Q: What does DFT (r2SCAN) give for AgTi$_2$ [No. 139]?
A: The density is 6.60 g/cm³, the energy above competing phases is -6 meV/atom, the cohesive energy is 4.12 eV/atom and the states at Fermi level is 0.54 per eV per atom.

Q: What does DFT (r2SCAN) give for NbMn2 [P63/mmc]?
A: The density is 7.65 g/cm³, the energy above competing phases is -38 meV/atom, the cohesive energy is 4.35 eV/atom and the states at Fermi level is 0.78 per eV per atom.

Task: estimate the DFT (r2SCAN) result for In₂BiAs [I4̄2d].
Answer: formation energy -0.22 eV per atom

Task: estimate the PBEsol+DMFT at 600 K with a fixed double counting, paramagnetic result for ScFe6Ga6 [Immm].
Answer: paramagnet's gap by DMFT 0.0 eV, largest instantaneous local moment along one axis by DMFT 2.19 μB and paramagnet's largest lasting local moment along one axis by DMFT 1.51 μB

Task: estimate the r²SCAN+rVV10 result for AgAlTe2 [I-42d].
Answer: formation energy -0.40 eV per atom

Q: What does DFT (r2SCAN) give for HfNZr [No. 31]?
A: The bulk modulus is 190 GPa.

Task: estimate the DFT (r2SCAN) result for Cu$_2$Y$_3$(0 1 0) [No. 65].
Answer: surface energy 0.98 J/m²

Q: What does DFT (r2SCAN) give for Ba4Mg(CN2)4F2 [I-4]?
A: The density is 3.79 g/cm³, the energy above competing phases is 108 meV/atom and the cohesive energy is 5.56 eV/atom.

Q: What does DFT (r2SCAN) give for Hf2Zr2O [P-3m1]?
A: The density is 9.87 g/cm³, the energy above competing phases is 106 meV/atom, the cohesive energy is 6.50 eV/atom and the states at Fermi level is 0.72 per eV per atom.

Q: What does DFT (r2SCAN) give for ε-iron carbide?
A: The magnetisation μ0M in r2SCAN is 2.00 T, the self-consistent anisotropy field in r2SCAN is 1.6 T, the self-consistent bound on the energy product in r2SCAN is 793 kJ/m³ and the self-consistent magnetic hardness κ in r2SCAN is 0.64.

Task: estimate the HSE06, with r²SCAN's spin-orbit correction result for As$_4$Ba$_3$Si$_2$ [No. 15].
Answer: theoretical band gap in the cell 1.32 eV

Q: What does DFT-PBEsol give for B$_2$LaRh$_3$ [No. 191] (compare: mixture)?
A: The volume in PBEsol is 13.34 Å³ per atom and the formation energy in PBEsol is -0.699 eV per atom.
When it is measured, the volume is 13.63 Å³/atom (diffraction).